Calculated properties

Crystal, Symmetry, System, experiment, Theory, Remark, Result
monoclinic Sn₃GeSe₈, C2, -, -, PBEsol, -, mean distance from Ge to its 4 nearest neighbours 2.372 Å; mean distance from Sn to its 4 nearest neighbours 2.552 Å
tetragonal copper gallium sulfide (CuGa₂S₄), I4̄, -, -, r2SCAN+rVV10, -, density of states within about 0.2 eV of the Fermi level 0.855 states/eV per atom
orthorhombic CoGe (cobalt monogermanide), Pnma, -2% biaxial strain in the (010) plane, -, LDA, -, density of states within about 0.2 eV of the Fermi level 0.826 states/eV per atom
trigonal Ta₂Li₂SeS₃, P3m1, -, -, r2SCAN, -, lowest optical phonon at the zone centre (negative if imaginary) 44.42 cm⁻¹; mean electronic relative permittivity 11.16; long-wavelength refractive index (mean over directions) 3.341
tetragonal zirconium manganese arsenide (ZrMn₂As₂), I4/mmm, -, -, PBEsol, -, formation energy -0.45 eV per atom
tetragonal Sr-Y compound Sr₂Y, I4/mmm, -, -, LDA, "doubtful: the average over energy may be far from the value at the Fermi level itself, and can even change the other way", density of states within about 0.2 eV of the Fermi level 1.917 states/eV per atom
rhombohedral lutetium boride (Lu₂B), R3̄m, on the lattice of Gd2B, -, PBEsol, -, density of states within about 0.2 eV of the Fermi level 1.395 states/eV per atom; mean Fermi velocity 1.800 10⁵ m/s
hexagonal Cu-Sn compound CuSn, P6/mmm, -, -, r2SCAN, -, formation energy 0.12 eV per atom
K2LiP, R3m, -, -, PBEsol, -, formation energy -0.32 eV per atom
InTaO4, F-43m, -, InTaO4 (P2/c): volume = 11.98 Å³/atom (diffraction), r2SCAN, -, volume 29.4 Å³ per atom
Bi2Te3-type In2Te3, R-3m, +4.5% uniaxial strain along [11-20], -, r2SCAN+D3(BJ), without LO-TO splitting, highest zone-center phonon frequency 153 cm⁻¹
tetragonal Lu-Mo compound LuMo₅, P4/mmm, -1% uniaxial strain along [100], -, HSE06, -, calculated band gap 0.00 eV
trigonal cesium potassium chloride (CsK₂Cl₃), P3̄m1, on the lattice of CsK2Br3, -, HSE06, -, calculated smallest direct gap 5.817 eV
cubic perovskite strontium ferrate(IV), Pm3̄m, -, "SrFeO3 (Pm-3m): band gap = 0.0 eV (film, ellipsometry)", MS-PBEl, -, calculated band gap 0.00 eV
tetragonal lead zinc sulfide (Pb₃ZnS₄), P4/mmm, -, -, TASK, doubtful, mean electron effective mass 0.37 electron masses
rhombohedral Zn₅S₃SeTe, R3m, -, -, PBEsol, -, bulk modulus 67 GPa